DFT results

When YTaO4 (Cmmm) (on the lattice of ScTaO4) is calculated with DFT (r2SCAN), the calculated VBM–CBM gap is 3.45 eV. As measured, YTaO4 (P2/c) has an optical gap of 5.1 eV (at an unstated temperature, from absorption and luminescence, on a powder).

When CdHfP2 (cadmium hafnium phosphide) (R3m, rhombohedral) (at 1 GPa) is calculated with PET-MAD-S 1.6 (machine-learned potential), the mean atomic volume is 24.8 Å^3/atom.

We ran rev-vdW-DF2 on hexagonal GST147 (P-3m1, trigonal) (remark: doubtful: the gap is so narrow that the bands may be crossed or inverted) and found that its calculated VBM–CBM gap is 0.10 eV. In experiments on GeSb4Te7 (amorphous), the optical gap is 0.5 eV (film, optical transmission).

We ran DFT (PBE) on Zr2GeSiO8 (I-4, tetragonal) (-3% biaxial strain in the (001) plane) and found that its mean atomic volume is 10.1 Å^3/atom.

We ran DFT (PBE) on intermetallic RuNiCu (I4mm, tetragonal) (+1.5% uniaxial strain along [100]) and found that its mean atomic volume is 12.4 Å^3/atom.

When germanium oxide (P6222, hexagonal) (at 6 GPa) is calculated with WC, the calculated minimum direct band gap is 3.796 eV. In the lab, GeO2 (rutile, P42/mnm) at ambient pressure shows a band gap of 4.68 eV (10 K, optical absorption).

When Al4Te2SeS (P3m1, trigonal) is calculated with PBE+D3(BJ), the calculated minimum direct band gap is 1.316 eV.

We ran DFT (PBEsol) on inverse spinel magnesium indate (Imma, orthorhombic) and found that its formation enthalpy is -1.98 eV/atom.

When Sc2AlN3 (P-3m1) (P3m1 order with 33% unlike pairs) is calculated with DFT (r2SCAN), the formation enthalpy is -1.87 eV/atom.

When TaNbSi2C4 (P3m1, trigonal) (P3m1 order with 30% unlike pairs) is calculated with DFT (LDA) (remark: doubtful: it includes the strain energy of another functional's geometry), the energy relative to the P3m1 ordering with 40% unlike pairs is -48.02 meV/atom.

When ZnInAlO4 (zinc indium aluminum oxide) (Imma, orthorhombic) (-4.5% uniaxial strain along [010], other dimensions held) is calculated with DFT (PBEsol), the calculated minimum direct band gap is 2.408 eV.

We ran DFT (PBE) on intermetallic Zr3Co8Al (R3m, rhombohedral) and found that its mean atomic volume is 13.3 Å^3/atom.